Calculated properties

Compound & Symmetry & System & observed & Theory & Volume [Å³/atom] \\
\hline
BeAg2SiTe4 & I-42m & - & - & r2SCAN & 28.2 \\
C4H10Cl2N10Zn & C2/c & at 16 GPa & C4H10Cl2N10Zn (C2/c) at ambient pressure: volume 11.06 Å³/atom (120 K, diffraction) & r2SCAN+rVV10 & 7.6 \\
Y2ScInN4 & Pmm2 & - & - & r2SCAN & 13.4 \\
IrRu6 & R-3m & - & - & PBEsol & 13.5 \\